Computed values

CaNiGa2 (Cmcm, no. 63) by r2SCAN+rVV10 → volume 17.7 Å³ per atom [lab value: volume = 18.29 Å³/atom (293 K, diffraction)]
Ag3HgPO4 (P1, no. 1) by HSEsol → volume 14.3 Å³ per atom
M'-yttrium tantalate by HSE → energy of formation -3.40 eV per atom [lab value: formation enthalpy = -2067 kJ/mol (M' monoclinic, powder, 298 K, oxide melt solution calorimetry with literature oxide enthalpies)]
KLuMg6S8 (R-3m, no. 166) by r²SCAN → density 2.75 g/cm³, energy above competing phases 32 meV/atom, cohesive energy 4.19 eV/atom